At the r²SCAN level, LiIr3O8 (Cmmm) shows an enthalpy of formation of -1.03 eV per atom.

At the r²SCAN level, Zr3S4 (Pm-3m) shows a D_calc of 4.82 g/cm^3, a decomposition energy (negative if stable) of 144 meV per atom, a cohesive energy (E_coh) of 5.85 eV per atom and a total density of states (TDOS) at E_F of 0.53 per eV per atom.

In experiments on WO3 (P21/c), the electronic permittivity is 5 (300 K). At the r2SCAN+U level, triclinic WO3 (P-1) shows an electronic part of the relative permittivity (ε_el) of 5.23, a lowest optical phonon frequency at Γ of 48 1/cm, a maximum zone-center phonon frequency with LO-TO splitting of 1074 1/cm, a lowest polar phonon frequency of 48 1/cm and a Δn(0) of 5.85.

At the r2SCAN+rVV10 level, Sb2OS2 (Pnma) shows a magnetic moment per atom of 0.00 μB/atom.

According to r2SCAN+rVV10, CdB4N4 (P-6m2) has an energy width ΔE of the transparent range above the lowest plasmon resonance of 0.07 eV, a hyperbolic bandwidth of 0.80 eV, a metric chroma (C*) of 22, a perceptual lightness L* of 70, a CIELAB red–green component of -6 and a b* of 21.

According to strained cells' stresses (r2SCAN), Zn4SiO6 (I-42d) (temperature: 300, bands: hse06, carriers: electrons, doping: 19) has a longitudinal elastic stiffness given to AMSET of 181 GPa.

According to r²SCAN, LiN2 (R-3m) has an electrical resistivity of a square nanowire 8 nm wide at 300 K (r2SCAN) of 27.4 μΩ·cm.

According to HSE06, InSb2Se4Cl (C2/m) has a computed VBM–CBM gap of 1.55 eV.

At the r²SCAN level, NiZnGe (F-43m) shows an atomic volume of 14.6 Å³/atom.

At the r2SCAN+rVV10 level, NaSn2N2 (R-3m) shows an atomic volume of 15.5 Å³/atom.

At the r²SCAN level, Y2MnCo3 (R-3m) shows a site magnetic moment (max.) of 3.35 Bohr magnetons, a spontaneous magnetization of 0.76 T, a magnitude of the spin polarization at the Fermi level of 51 % and a lowest energy among non-FM spin configurations, referenced to FM of 74 meV per magnetic atom.

At the r²SCAN level, Nb3N4 (Pm-3m) shows an energy width ΔE of the transparent range above the lowest plasmon resonance of 0.00 eV, a hyperbolic bandwidth of 0.00 eV, a metric chroma (C*) of 17, a perceptual lightness L* of 78, a CIELAB red–green component of -15 and a b* of 8.

At the r²SCAN level, LiMgMn2GeAs (P4/nmm) shows a D_calc of 4.48 g/cm^3, a decomposition energy (negative if stable) of 54 meV per atom, a cohesive energy (E_coh) of 3.23 eV per atom and a total density of states (TDOS) at E_F of 0.14 per eV per atom.

According to r2SCAN+rVV10, Y4AsTe3 (Pm-3m) has a magnetic moment per atom of 0.00 μB/atom.

According to r²SCAN, the (0001) facet of MgHfS3 (R-3) has a VBM depth below vacuum of 7.10 eV.

According to derived from AMSET without the carriers' screening of phonons (r2SCAN's bands fitted to HSE06's, with spin-orbit coupling), and from the phonons' Boltzmann equation (r2SCAN), Y2Mo4O15 (P2_1/c) has a ZT_max (n-type, T = 900 K, κ_ph scaled from 300 K) of 0.020.

At the r²SCAN level, ZrWGe (P4/nmm) shows an atomic volume of 17.7 Å³/atom.

At the r²SCAN level, the (1 1 2) facet of ordered W0.5Mo0.5 (Cmmm) shows a vacuum work function of 4.36 eV.

According to r2SCAN+rVV10, the (0001) facet of KSr2Ir (R-3m) (different surface termination) has an E_surf of 0.25 J/m^2.

At the r²SCAN level, the (1 0 0) facet of Be2Mn2Al3Rh5Se16 (P2/m) (remark: may be polar) shows an E_surf of 0.72 J/m^2.

As measured, CuO (C2/c) has a volume of 10.13 Å³/atom (diffraction). According to r2SCAN+U, CuO (P4_2/m) has an atomic volume of 10.0 Å³/atom.

According to r2SCANh, Mg2Ti3O8 (P31c) has an electronic part of the relative permittivity (ε_el) of 4.19, a lowest optical phonon frequency at Γ of 95 1/cm and a maximum zone-center phonon frequency with LO-TO splitting of 813 1/cm.

According to r²SCAN, KSrAg2Sb2 (P-3m1) has an enthalpy of formation of -0.60 eV per atom.

At the r2SCAN+U level, AlCrV2O8 (P-1) shows a bulk modulus B_0 of 169 GPa.